Calculated properties

r2SCAN meta-GGA predicts that SrPtRh2O6 (space group C2/c) has a volume of 14.0 Å³/atom.
r2SCAN+rVV10 gives Ra2ZrTe4 (space group I4/mmm) a volume of 39.8 Å³/atom.
r2SCAN+rVV10 predicts that K2TeSe2 (space group Cmc21) has a volume of 31.3 Å³/atom.
rev-vdW-DF2 gives BrCl (space group Cmcm) a volume of 28.6 Å³/atom.
r2SCAN meta-GGA gives Pd2PtTl2In (space group Cmmm) a volume of 21.3 Å³/atom.
r2SCAN meta-GGA predicts that SrAu3Ge (space group I4mm) has a volume of 22.3 Å³/atom. Measurements on SrAu3Ge (P4/nmm) find a volume of 21.61 Å³/atom (173 K, diffraction).
rev-vdW-DF2 predicts that CaBi2Cl2 (space group R-3m) has a volume of 33.5 Å³/atom.
r2SCAN meta-GGA gives Cr2CoP3 (space group P63/mmc) a volume of 12.1 Å³/atom.
r2SCAN+rVV10 predicts that KLi2F3 (space group I4/mmm) has a volume of 11.2 Å³/atom.
GGA-PBEsol predicts that KCO2(NO3) (space group Amm2) has a volume of 18.1 Å³/atom.
GGA-PBEsol gives CaMg4Pd (space group Cmcm) a volume of 22.4 Å³/atom.
r2SCAN meta-GGA predicts that RbCd2As2H (space group I4mm) has a volume of 25.1 Å³/atom.
r2SCAN meta-GGA predicts that ScFeCoSn (space group F-43m) has a volume of 15.4 Å³/atom.
r2SCAN meta-GGA gives Lu2RuHg (space group P4/mmm) a volume of 21.0 Å³/atom.
r2SCAN meta-GGA gives YCuSi (space group I41md) a volume of 18.8 Å³/atom. Measurements on YCuSi (P63/mmc) find a volume of 18.49 Å³/atom (diffraction).
PBE0 gives CsHBr2 (space group Immm) a volume of 40.3 Å³/atom.
r2SCAN meta-GGA predicts that TbPd2In (space group Fm-3m) has a volume of 19.3 Å³/atom.
r2SCAN meta-GGA predicts that La5LuIn2 (space group I4/mmm) has a volume of 31.7 Å³/atom.
r2SCAN meta-GGA gives LiAlO2 (space group P63mc) a volume of 8.1 Å³/atom. Experiment gives LiAlO2 (P41212) a volume of 10.52 Å³/atom (diffraction).
r2SCAN meta-GGA predicts that Mn3As2 (space group P-3m1) has a volume of 18.6 Å³/atom.
r2SCAN meta-GGA predicts that Y2PdPt (space group Fm-3m) has a volume of 21.2 Å³/atom.
r2SCAN meta-GGA predicts that BeWO4 (space group I41/amd) has a volume of 9.0 Å³/atom.
r2SCAN+rVV10 gives LiB2C2 (space group P-3m1) a volume of 8.3 Å³/atom.
r2SCAN meta-GGA predicts that NaTl8 (space group P6/mmm) has a volume of 29.8 Å³/atom.
r2SCAN meta-GGA predicts that BaGaH (space group R-3m) has a volume of 24.5 Å³/atom.
r2SCAN+rVV10 gives InHSeS (space group Cmc21) a volume of 21.1 Å³/atom.
GGA-PBEsol predicts that Ba2Ru2B2H (space group P-4m2) has a volume of 20.6 Å³/atom.
GGA-PBEsol gives CaZr2N3 (space group Immm) a volume of 12.4 Å³/atom.
r2SCAN+rVV10 predicts that NaSrAlWO6 (space group F-43m) has a volume of 11.0 Å³/atom.
GGA-PBE gives LaIr2B2C (space group I4/mmm) a volume of 13.2 Å³/atom.
optB86b-vdW gives GeAs (space group R3m) a volume of 24.1 Å³/atom.
r2SCAN+rVV10 predicts that CsGdS4 (space group P4/nbm) has a volume of 25.6 Å³/atom.